Calculated properties

formula  symmetry  system  measured  method  remark  result
Ho$_{2}$Re$_{4}$Ni$_{5}$  Ibam, no. 72  -  -  DFT-PBE  -  formation energy 0.0 eV/atom
chalcopyrite lithium indium disulfide  -  -  LiInS2 (Pna21): highest zone-centre phonon 400 cm⁻¹ (at room temperature, by infrared reflectivity, on a single crystal)  DFT-PBE  without LO-TO splitting  highest zone-center phonon 358 cm-1
Al$_{4}$SbAs$_{3}$  Pmm2, no. 25  -  -  PBE+D3(BJ)  -  volume 24 Å³/atom
W2F5  P4/mmm  -  -  DFT-r2SCAN  -  density of states within about 0.4 eV of the Fermi level 0.758 states/eV per atom
CdCoO$_{2}$  R-3m, no. 166  -3.6% (11-20) biaxial strain  -  LDA+U  -  magnetic moment 0.8 μB/atom
InSe (indium(II) selenide)  -  isolated sheet, in-plane ε$_{xx}$ = ε$_{yy}$ = +2%  -  DFT-PBE  doubtful  hole mass (harmonic mean over directions) 2.681 m_e
RuPt  P-6m2  at 8 GPa  -  DFT-PBEsol  -  lattice constant a 2.713 Å; lattice constant c 4.351 Å; density 17.73 g/cm³; mean distance to the nearest neighbour 2.681 Å
Fe$_{3}$RhN  Pm-3m, no. 221  -  -  MACE-MPA-0 (machine-learned potential)  -  shear modulus (Hill average) 75.08 GPa; Young's modulus (Hill average) 192.9 GPa; elastic constant C11 236.0 GPa; elastic constant C12 106.4 GPa; elastic constant C44 82.83 GPa; Poisson's ratio (Hill average) 0.285